DFT results

Q: What does GGA-PBEsol give for NaAlAsH (P6$_{3}$mc, hexagonal) (remark: without LO-TO splitting)?
A: The top optical phonon is 1604 cm-1.

Q: What does r²SCAN give for Y$_{2}$AuAg (Amm2, orthorhombic) (remark: without LO-TO splitting)?
A: The top optical phonon is 155 cm-1.

Task: estimate the EAM (force field) result for WPtAl (P4/nmm, tetragonal) (remark: without LO-TO splitting).
Answer: top optical phonon 279 cm-1

Q: What does HSE give for Cd4SbAsCl2 (I-4) (remark: without LO-TO splitting)?
A: The top optical phonon is 232 cm-1.

Q: What does GGA-PBEsol give for LiAgGa$_{2}$S$_{4}$ (I-42m, tetragonal) (remark: without LO-TO splitting)?
A: The top optical phonon is 406 cm-1.

Task: estimate the r²SCAN+D3(BJ) result for HfZrSnS$_{6}$ (Cm, monoclinic) (remark: without LO-TO splitting).
Answer: top optical phonon 341 cm-1

Q: What does r²SCAN give for ilmenite CdSnO3 (R-3) (remark: without LO-TO splitting)?
A: The top optical phonon is 623 cm-1.

Q: What does HSE give for GaAlB$_{2}$P$_{4}$ (Amm2, orthorhombic) (remark: without LO-TO splitting)?
A: The top optical phonon is 696 cm-1.

Q: What does r²SCAN give for AgGaPH (P3m1, trigonal) (remark: without LO-TO splitting)?
A: The top optical phonon is 1414 cm-1.

Task: estimate the GGA-PBEsol result for NaMgSb (P4/nmm, tetragonal) (remark: without LO-TO splitting).
Answer: top optical phonon 280 cm-1

Task: estimate the GGA-PBEsol result for Sc$_{3}$Ga$_{2}$Al$_{2}$N$_{7}$ (R-3m, rhombohedral) (remark: without LO-TO splitting).
Answer: top optical phonon 729 cm-1

Task: estimate the r²SCAN result for Mo$_{2}$RhAg (Pmmm, orthorhombic) (remark: without LO-TO splitting).
Answer: top optical phonon 231 cm-1

Q: What does PET-OMAD-S (machine-learned potential) give for β-Sn (-1% equibiaxial strain in (110)) (remark: without LO-TO splitting)?
A: The top optical phonon is 132 cm-1.
Experiment gives unstrained Sn (β-Sn, I41/amd) a highest zone-centre phonon of 132.5 cm⁻¹ (Γ5 mode, neutron scattering).

Task: estimate the r²SCAN result for Pd2Cu2Sn (I4mm) (remark: without LO-TO splitting).
Answer: top optical phonon 183 cm-1

Q: What does GGA-PBEsol give for SrMgO$_{4}$ (C2, monoclinic) (remark: without LO-TO splitting)?
A: The top optical phonon is 866 cm-1.

Task: estimate the PET-OMat-S (machine-learned potential) result for Au2GeSiS4 (Fmm2) (remark: without LO-TO splitting).
Answer: top optical phonon 483 cm-1

Q: What does GGA-PBEsol give for MgCd$_{2}$Zn$_{2}$Se$_{5}$ (Imm2, orthorhombic) (remark: without LO-TO splitting)?
A: The top optical phonon is 316 cm-1.

Task: estimate the r²SCAN result for Ba$_{2}$SrSeO$_{6}$ (Fm-3m, cubic) (remark: without LO-TO splitting).
Answer: top optical phonon 733 cm-1

Q: What does GGA-PBEsol give for AuCuHgSiS4 (I-4) (remark: without LO-TO splitting)?
A: The top optical phonon is 478 cm-1.

Task: estimate the GGA-PBEsol result for Ta2V2WFe (P4mm) (remark: without LO-TO splitting).
Answer: top optical phonon 303 cm-1

Q: What does MACE-MPA-0 (machine-learned potential) give for VWSi$_{2}$C$_{4}$ (P3m1, trigonal) (same cell size and shape as NbWSi$_{2}$C$_{4}$) (remark: without LO-TO splitting)?
A: The top optical phonon is 673 cm-1.

Task: estimate the PET-OMAD-S (machine-learned potential) result for BePbSb$_{2}$ (I-42d, tetragonal) (remark: without LO-TO splitting).
Answer: top optical phonon 494 cm-1

Q: What does GGA-PBEsol give for YTaN2 (R-3m) (remark: without LO-TO splitting)?
A: The top optical phonon is 535 cm-1.

Task: estimate the HISS result for BeZnSe$_{2}$ (R-3m, rhombohedral) (remark: without LO-TO splitting).
Answer: top optical phonon 374 cm-1

Q: What does DFT-LDA give for Ca3GaO (Pm-3m) (+1.6% biaxial strain in the (001) plane, other dimensions held) (remark: without LO-TO splitting)?
A: The top optical phonon is 333 cm-1.

Q: What does GGA-PBEsol give for B2Al5As4Sb3 (R3m) (remark: without LO-TO splitting)?
A: The top optical phonon is 553 cm-1.

Task: estimate the r²SCAN result for Pd9AlIn2 (Immm) (remark: without LO-TO splitting).
Answer: top optical phonon 247 cm-1

Q: What does r²SCAN give for Ba$_{2}$SiO$_{4}$ (I4/mmm, tetragonal) (remark: without LO-TO splitting)?
A: The top optical phonon is 697 cm-1.
When Ba2SiO4 (Pnma) is measured, the highest zone-centre phonon is 910 cm⁻¹ (powder, Raman).

Task: estimate the GGA-PBEsol result for Ba$_{2}$Sb (Fm-3m, cubic) (remark: without LO-TO splitting).
Answer: top optical phonon 108 cm-1

Q: What does HSE give for Mg2SnS3O (Cm) (+1.8% shear strain between [001] and [010]) (remark: without LO-TO splitting)?
A: The top optical phonon is 573 cm-1.

Task: estimate the HSE result for AlInGaBAs$_{4}$ (Pm, monoclinic) (under an applied pressure of 6 GPa) (remark: without LO-TO splitting).
Answer: top optical phonon 626 cm-1

Q: What does MACE-MPA-0 (machine-learned potential) give for SrAg$_{2}$SiSTe$_{3}$ (Cm, monoclinic) (remark: without LO-TO splitting)?
A: The top optical phonon is 437 cm-1.